Simulation summary

Compound	Space group	Case	Method	Remark	Result	measured
MgIn3	Pm-3m	-	AM05	doubtful	Fermi-surface average of v$_F$ 12.48 10⁵ m/s	-
Al$_2$InP$_3$	I$\bar{4}$m2, tetragonal	at 6 GPa	r2SCAN	-	volumetric strain -6.123 %	-
N$_2$NiY$_2$	I4/mmm, tetragonal	-	r2SCAN	doubtful	intrinsic resistivity at 300 K 31 μΩ-cm	-
MgLaCu2	P63/mmc	-	HISS	-	calculated band gap 0.0 eV	-
MgPt6Sn	P4/mmm	on the lattice of MgPt6Al	PBEsol	-	electronic DOS in a window of about ±0.2 eV centered on the Fermi energy 0.634 states/eV per atom	-
La2InSn	P4/mmm	-	r2SCAN	-	lowest optical phonon frequency at Γ (imaginary shown as negative) 65.13 1/cm	-
Sc$_2$Sn	P6$_3$/mmc, hexagonal	-	PBEsol	-	atomic volume 22 Å³ per atom	-
As$_2$O$_3$	P$\bar{4}$2$_1$c, tetragonal	-	PBEsol	without LO-TO splitting	highest phonon wavenumber at q = 0 (without LO–TO splitting) 756 1/cm	As2O3 (P21/c): highest zone-centre phonon = 814 cm⁻¹ (Raman)
Mg$_6$SSe$_2$Te$_3$	Pm, monoclinic	-1.2% biaxial strain in the (100) plane	PBEsol	-	atomic volume 28 Å³ per atom	-
O$_4$SrTe	P2/c, monoclinic	-	PBEsol	-	average Te-site bond length (4 nearest neighbors) 1.933 Å	-
InRh$_7$	Fm$\bar{3}$m, cubic	-	PET-OMat-S (machine-learned potential)	-	atomic volume 15 Å³ per atom	-
AlAuPd$_2$	P4/mmm, tetragonal	-	PBEsol	-	electronic DOS in a window of about ±0.2 eV centered on the Fermi energy 0.315 states/eV per atom; Fermi-surface average of v$_F$ 8.311 10⁵ m/s; G$_{VRH}$ 53.31 GPa; Hill-averaged Young's modulus 145.5 GPa; second-order elastic constant C$_{11}$ 236.5 GPa; second-order elastic constant C$_{12}$ 136.6 GPa	-
Al$_2$CdGeN$_4$	I$\bar{4}$2m, tetragonal	on the lattice of ZnAl2GeN4	N12	-	calculated band gap 2.7 eV	-
GeMnRhTi	F$\bar{4}$3m, cubic	-	LDA	-	lowest optical phonon frequency at Γ (imaginary shown as negative) 229.8 1/cm	-
GeHfRu$_2$	Fm$\bar{3}$m, cubic	-	r2SCAN	-	G$_{VRH}$ 113.8 GPa; Hill-averaged Young's modulus 294.0 GPa; second-order elastic constant C$_{11}$ 410.7 GPa; second-order elastic constant C$_{12}$ 148.4 GPa; second-order elastic constant C$_{44}$ 103.5 GPa; Poisson's ratio ν$_H$ in the Hill approximation 0.292	-
HgPd$_7$	Fm$\bar{3}$m, cubic	-	mBEEF	-	atomic volume 15 Å³ per atom	-